Calculated properties

compound	space group	system	functional	atomic volume [Å³/atom]	measured
2H-MoTe2	P63/mmc	-2% uniaxial strain along [11-20]	r2SCAN+rVV10	25.5	unstrained MoTe2 (P63/mmc): volume = 24.96 Å³/atom (diffraction)
PdNi₃Si₈	Cmmm, No. 65	-	SevenNet-0 (machine-learned potential)	14.1	-
Ni₈GeSi₇	Pm, No. 6	ε_[001] = +3.6%, uniaxial	PET-OMat-S (machine-learned potential)	12.4	-
TaNb₂N₃	Immm, No. 71	at 6 gigapascals	PBE	10.6	-
In₆P₅As	Pmm2, No. 25	-	PET-OMat-S (machine-learned potential)	27.0	-
stishovite (SiO₂)	P4₂/mnm, No. 136	-	PBE	8.1	volume = 7.77 Å³/atom (diffraction)
TaNb₃N₄	C2, No. 5	C2-ordered, unlike-pair fraction 38%	PET-OMat-S (machine-learned potential)	11.1	-
beta-HgS	F4̄3m, No. 216	-	Stillinger-Weber (force field)	25.1	volume = 25.05 Å³/atom (diffraction)